Task: estimate the DFT (r2SCAN) result for TaAu (Cmme).
Answer: lattice constant a 3.826 Å, lattice constant b 4.246 Å, lattice constant c 8.666 Å, density 17.83 g/cm³, mean distance to the nearest neighbour 2.835 Å and shortest distance from Ta to its first shell of neighbours 2.835 Å

Task: estimate the r2SCAN+D3(BJ) result for monoclinic tellurium disulfide (C2, no. 5).
Answer: lattice constant a 7.915 Å, lattice constant c 4.910 Å, density 3.908 g/cm³ and mean distance to the nearest neighbour 2.207 Å

Q: What does HSE06+D3 give for orthorhombic AgHS (Aem2, no. 39) ((100)-plane biaxial strain: +1.5%)?
A: The lattice constant a is 4.605 Å, the lattice constant b is 7.686 Å, the lattice constant c is 6.515 Å, the density is 4.059 g/cm³, the mean distance to the nearest neighbour is 1.689 Å and the shortest distance from Ag to its first shell of neighbours is 2.371 Å.

Q: What does DFT (PBEsol) give for cubic Mo6IrCu (Pm-3, no. 200)?
A: The lattice constant a is 4.903 Å, the density is 11.72 g/cm³ and the mean distance to the nearest neighbour is 2.510 Å.

Task: estimate the DFT (r2SCAN) result for tetragonal IrRh2 (I4/mmm, no. 139).
Answer: lattice constant a 2.697 Å, lattice constant c 11.46 Å, density 15.87 g/cm³ and mean distance to the nearest neighbour 2.684 Å

Task: estimate the DFT (r2SCAN) result for orthorhombic molybdenum monoboride ((100)-plane biaxial strain: +2.4%).
Answer: lattice constant a 3.098 Å, lattice constant b 8.700 Å, lattice constant c 3.157 Å, density 8.336 g/cm³, mean distance to the nearest neighbour 2.107 Å and shortest distance from Mo to its first shell of neighbours 2.332 Å
As measured, MoB (Cmcm) has a = 3.142, b = 8.496, c = 3.072 Å (on the paper's own axes). As measured, unstrained MoB (β, Cmcm) has a density of 8.4 g/cm³.

Q: What does DFT (PBEsol) give for triclinic TiAgF6 (P-1, no. 2)?
A: The lattice constant a is 5.174 Å, the lattice constant b is 5.375 Å, the lattice constant c is 5.513 Å, the density is 3.846 g/cm³ and the mean distance to the nearest neighbour is 1.897 Å.
In the lab, it shows a = 5.16, b = 5.161, c = 5.675 Å (powder, on the paper's own axes).

Task: estimate the DFT (r2SCAN) result for tetragonal ordered MgSe0.5Te0.5 (P4/mmm, no. 123).
Answer: lattice constant a 4.057 Å, lattice constant c 5.717 Å, density 4.502 g/cm³ and mean distance to the nearest neighbour 2.859 Å

Q: What does DFT (r2SCAN) give for wurtzite silicon carbide ((11-20)-plane biaxial strain: +2.4%)?
A: The lattice constant a is 3.126 Å, the lattice constant c is 5.169 Å, the density is 3.089 g/cm³, the mean distance to the nearest neighbour is 1.898 Å, the shortest distance from Si to its first shell of neighbours is 1.898 Å and the longest distance from Si to its first shell of neighbours is 1.938 Å.
In the lab, unstrained SiC (α (2H), P63mc) shows a density of 3.18 g/cm³ (single crystal, whiskers). In the lab, unstrained SiC (α, wurtzite, P63mc) shows a = 3.081, c = 5.039 Å.

Task: estimate the hybrid DFT (HSE06) result for rhombohedral ordered W0.5Mo0.5O3 (R3m, no. 160) (pressurized to 6 GPa).
Answer: lattice constant a 5.321 Å, lattice constant c 13.16 Å, density 5.801 g/cm³, mean distance to the nearest neighbour 1.755 Å, shortest distance from W to its first shell of neighbours 1.763 Å and longest distance from W to its first shell of neighbours 1.763 Å

Q: What does DFT (r2SCAN) give for Li4OBr2 (I4/mmm)?
A: The lattice constant a is 3.914 Å, the lattice constant c is 13.73 Å, the density is 3.215 g/cm³ and the mean distance to the nearest neighbour is 2.160 Å.

Q: What does DFT (PBEsol) give for rhombohedral CoSnF6 (R-3, no. 148) (remark: doubtful)?
A: The lattice constant a is 5.231 Å.
Experimentally, CoSnF6 (R-3) has a = 5.211, c = 13.933 Å (diffraction).

Task: estimate the hybrid DFT (HSE06) result for orthorhombic Ga4PAsSb2 (Pmm2, no. 25) (uniaxially strained by -1.5% along [010]).
Answer: lattice constant a 4.142 Å, lattice constant b 8.160 Å, lattice constant c 5.894 Å, density 5.237 g/cm³, mean distance to the nearest neighbour 2.478 Å and shortest distance from As to its first shell of neighbours 2.491 Å

Q: What does DFT (PBEsol) give for tetragonal GaAl2PAs2 (I-4m2, no. 119) ((001)-plane biaxial strain: +2.4%)?
A: The lattice constant a is 4.061 Å, the lattice constant c is 16.36 Å, the density is 3.750 g/cm³, the mean distance to the nearest neighbour is 2.436 Å, the shortest distance from As to its first shell of neighbours is 2.462 Å and the longest distance from As to its first shell of neighbours is 2.467 Å.

Q: What does hybrid DFT (HSE06) give for SnSi7 (Cm) (+1.6% biaxial strain in the (001) plane)?
A: The lattice constant a is 13.28 Å, the lattice constant b is 4.001 Å, the lattice constant c is 6.782 Å, the density is 2.955 g/cm³, the mean distance to the nearest neighbour is 2.391 Å and the shortest distance from Sn to its first shell of neighbours is 2.536 Å.

Task: estimate the hybrid DFT (HSE06) result for CsAgTe (P63/mmc).
Answer: lattice constant a 4.854 Å, lattice constant c 11.26 Å, density 5.324 g/cm³ and mean distance to the nearest neighbour 3.192 Å

Q: What does hybrid DFT (HSE06) give for rhombohedral Ga4Al3PAs6 (R3m, no. 160) (uniaxially strained by +3% along [0001])?
A: The lattice constant a is 3.977 Å, the lattice constant c is 70.59 Å, the density is 4.330 g/cm³, the mean distance to the nearest neighbour is 2.451 Å, the shortest distance from Ga to its first shell of neighbours is 2.417 Å and the longest distance from Ga to its first shell of neighbours is 2.509 Å.

Q: What does r2SCAN+D3(BJ) give for triclinic copper selenite (P-1, no. 2) (pressurized to 2 GPa) (remark: not the ground state)?
A: The lattice constant a is 3.696 Å, the lattice constant b is 5.405 Å, the lattice constant c is 6.838 Å, the density is 4.923 g/cm³, the mean distance to the nearest neighbour is 1.755 Å and the shortest distance from O to its first shell of neighbours is 1.677 Å.

Task: estimate the DFT (r2SCAN) result for La4Cu3Zn (P4/mmm) (at 8 GPa).
Answer: lattice constant a 3.536 Å, lattice constant c 14.12 Å, density 7.636 g/cm³, mean distance to the nearest neighbour 3.050 Å and mean distance from the Cu site to its 14 nearest neighbours 3.251 Å

Task: estimate the DFT (r2SCAN) result for rhombohedral AgAuSn (R-3m, no. 166).
Answer: lattice constant a 4.570 Å, lattice constant c 21.69 Å, density 10.76 g/cm³ and mean distance to the nearest neighbour 2.781 Å

Q: What does hybrid DFT (HSE06) give for Na4ZnAs2 (R-3m) (-1.6% biaxial strain in the (0001) plane)?
A: The lattice constant a is 5.026 Å, the lattice constant c is 25.43 Å, the density is 2.751 g/cm³, the mean distance to the nearest neighbour is 2.689 Å, the shortest distance from As to its first shell of neighbours is 2.301 Å and the longest distance from As to its first shell of neighbours is 2.301 Å.

Task: estimate the DFT (r2SCAN) result for orthorhombic iron(III) niobate (F222, no. 22).
Answer: lattice constant a 5.453 Å, lattice constant b 5.454 Å, lattice constant c 9.917 Å, density 4.791 g/cm³ and mean distance to the nearest neighbour 1.976 Å

Q: What does DFT (r2SCAN) give for tetragonal Y3ZnAl2 (P4/mmm, no. 123)?
A: The lattice constant a is 3.556 Å, the lattice constant c is 10.99 Å, the density is 4.614 g/cm³, the mean distance to the nearest neighbour is 3.100 Å and the mean distance from Al to its 8 nearest neighbours is 3.129 Å.

Task: estimate the hybrid DFT (HSE06) result for trigonal MgCd2S2Te (P3m1, no. 156) ((0001)-plane biaxial strain: +1.5%).
Answer: lattice constant a 4.329 Å, lattice constant c 10.43 Å, density 4.324 g/cm³, mean distance to the nearest neighbour 2.593 Å, shortest distance from Te to its first shell of neighbours 2.764 Å and longest distance from Te to its first shell of neighbours 2.799 Å